## GeSi5C6 (space group P3m1, no. 156), on the lattice of SnSi5C6
MS2 results
calculated smallest direct gap: 3.421 eV

## NaGaI4, 2D slab, on the lattice of NaAlI4
DFT-r2SCAN results
calculated smallest direct gap: 1.386 eV

## InAlN2 (space group Pmc21)
HSE06@PBE results
calculated smallest direct gap: 2.310 eV
measured: Al0.5In0.5N (alloy, wurtzite, P63mc): optical gap = 2.56 eV (film, sputtered on sapphire, degenerate n-type 10^20-10^21 cm-3, Burstein-Moss shifted)

## In2Ga2SSe3 (space group P3m1, no. 156)
r2SCAN+rVV10 results
calculated smallest direct gap: 0.966 eV

## tetragonal AgI (space group P4/nmm)
DFT (LDA) results
calculated smallest direct gap: 1.008 eV
measured: AgI (wurtzite, P63mc): band gap = 2.8 eV (300 K)

## In3GaSe2S2 (space group P3m1, no. 156), at 1.5 GPa
r2SCAN+rVV10 results
calculated smallest direct gap: 0.996 eV

## M'-YTaO4 (space group P2/c), started as Pc
DFT-HSE06 results
calculated smallest direct gap: 6.020 eV
energy relative to the P2/c structure: 0.00 meV/atom
measured: YTaO4 (C2/c): band gap = 5.0 eV (transmittance)

## Cd2SSe (space group P3m1, no. 156), +1% uniaxial strain along [0001]
PBE+D3(BJ) results
calculated smallest direct gap: 0.718 eV

## 6H-SiC, started as P63mc (form 2)
DFT (LDA) results
calculated smallest direct gap: 3.076 eV
measured: SiC (cubic, F-43m): smallest direct gap = 6.0 eV (300 K)

## TiPtSe4, sheet, on the lattice of SnPtSe4
HSE03 results
calculated smallest direct gap: 1.146 eV

## tausonite (SrTiO3), +0.8% biaxial strain in the (001) plane
GW (G₀W₀@PBE) results
calculated smallest direct gap: 3.520 eV
measured: unstrained SrTiO3 (cubic perovskite, Pm-3m): smallest direct gap = 3.77 eV (single crystal, 300 K, spectroscopic ellipsometry)

## SnOS (space group P213, no. 198)
HSE06@PBE results
calculated smallest direct gap: 1.156 eV

## Ga2AlPAs2 (space group Cm, no. 8), +2% biaxial strain in the (001) plane, other dimensions held
DFT-PBEsol results
calculated smallest direct gap: 0.931 eV

## MgZnO2 (space group P3m1, no. 156), at 2.5 GPa
LAK results
calculated smallest direct gap: 2.207 eV
measured: MgZnO2 (alloy, P63mc): band gap = 4.5 eV (film)

## CdZnSSe (space group Pmc21), +2.4% uniaxial strain along [010]
PBEsol+D3(BJ) results
calculated smallest direct gap: 0.865 eV
measured: Cd0.5Zn0.5S0.5Se0.5 (wurtzite, P63mc): band gap = 2.45 eV (film, 300 K, optical transmission)

## ZnSiCl6 (space group R-3, no. 148)
HSE06@PBE results
calculated smallest direct gap: 3.418 eV

## ZrPtS4 (space group C2/m, no. 12), +1.5% biaxial strain in the (100) plane
optB88-vdW results
calculated smallest direct gap: 0.745 eV

## In3AlN4 (space group P3m1)
HSE03 results
calculated smallest direct gap: 0.960 eV

## ScGaAl2O6 (space group P-3m1, no. 164)
DFT-HSE06 results
calculated smallest direct gap: 4.883 eV

## NaLiTaNbO6 (space group R3, no. 146)
DFT-PBE results
calculated smallest direct gap: 3.249 eV

## BaSrHf2O6 (space group P4/mmm), at 12 GPa
HSE06@PBE results
calculated smallest direct gap: 5.732 eV

## Ga3AlN4 (space group Amm2, no. 38), -1% uniaxial strain along [010]
DFT-PBE results
calculated smallest direct gap: 2.418 eV
measured: Ga3AlN4 (alloy, P63mc): band gap = 3.95 eV (film, 106 nm, 300 K, spectroscopic ellipsometry)

## HfTiO4 (space group Pmmm), +6.75% shear strain between [100] and [010]
DFT-PBE results
calculated smallest direct gap: 1.822 eV

## clinoenstatite (MgSiO3) (space group P21/c, no. 14), +1.6% biaxial strain in the (010) plane
DFT-r2SCAN results
calculated smallest direct gap: 5.518 eV
measured: unstrained MgSiO3 (enstatite, Pbca): band gap = 8.8 eV (300 K, normal-incidence specular reflectance)